| formula | symmetry | system | theory | remark | result | measured |
|---|---|---|---|---|---|---|
| Hg2GeO4 | Fddd | sheet, 1 layer | DFT (LDA) | doubtful: it relaxed to a cell whose proportions differ from the given one's by over 8% | ionisation energy 7.12 eV | - |
| CoCuAl₂ (110) | P4/mmm | thickness t = 6.1 Å | DFT (LDA) | - | work function Φ 4.76 eV | - |
| HfNiSi2 | Pmn21 | (100) surface, 5.8 Å film | DFT-PBE | - | ⟨dNN⟩ 2.452 angstrom; vertical distance between the film's topmost and bottommost nuclei 4.173 angstrom; smallest interatomic separation 2.316 angstrom | - |
| AlBN₂ | Pm | sulfur-on-nitrogen substitution (4-fold site), sublattice concentration 1/16 | DFT-r2SCAN | - | a-axis length 3.202 angstrom; lattice constant b 2.825 angstrom; cell parameter along the c axis 4.740 angstrom; average bond length at the dopant site (2 nearest neighbors) 1.962 angstrom; volume change per atom 5.847 % | - |
| L12 NbCo₃ (111) | - | thickness t = 10.3 Å | DFT-PBEsol | - | surface formation energy 3.00 J/m^2 | - |
| GaAl₂Sb₃ | P3m1 | - | HSE06@PBE | - | calculated minimum direct energy gap 0.953 eV | - |
| tetragonal ZrO₂ | - | - | DFT-PBEsol | - | a-axis length 3.585 angstrom; cell parameter along the c axis 5.178 angstrom; crystal density 6.149 g/cc; ⟨dNN⟩ 2.074 angstrom; smallest interatomic separation 2.074 angstrom | a = 3.599, c = 5.159 Å (powder X-ray diffraction), density 6.09 g/cm³ (tetragonal, ceramic, Y2O3-stabilised) |
| RuO₂ (001) | P4₂/mnm | thickness t = 7.7 Å | DFT-PBE | - | density of states N(E) averaged over approximately EF ± 0.2 eV 0.485 states/eV per atom | - |
| Ge₄BiSb₃Se₁₀ | Pm | - | PET-OMat-S (machine-learned potential) | - | volume per atom 27.6 Å³ per atom | - |
| ScSbTe3 | P2/m | sheet, 2 layers | PBE+D3(BJ) | - | ⟨dNN⟩ 2.912 angstrom; thickness between the outermost atoms 17.32 angstrom; average layer-to-layer distance 10.09 angstrom | - |
| 1T-SnSe2 | P-3m1 | In substituting for Sn, 1 in 9 | PBEsol+D3 | - | calculated occupied-unoccupied gap 0.000 eV | - |
| ordered PtGe₀.₅Si₀.₅ | - | thin film exposing the (001) face, approximately 7 Å thick, indexed in the unit cell of the ordered structure | r2SCAN+rVV10 | - | density of states N(E) averaged over approximately EF ± 0.2 eV 0.335 states/eV per atom | - |
| BiSbSe₃ | R3m | 2D slab, layer count 1 | DFT (LDA) | - | calculated bandgap 0.66 eV | - |
| Sn₂SiGe₃ (112̄0) | P3m1 | H-terminated 4.2 Å slab | DFT-PBEsol | - | ionisation energy 4.92 eV | - |
| In₆Te₂SeS₃ | Cm | - | PET-MAD-S 1.6+D3(BJ) (machine-learned potential) | - | formation enthalpy -0.61 eV atom⁻¹ | - |
| Bi₂Te₂Se | R3̄m | 2D slab, layer count 1 | DFT-HSE06 | - | electron affinity 4.36 eV | - |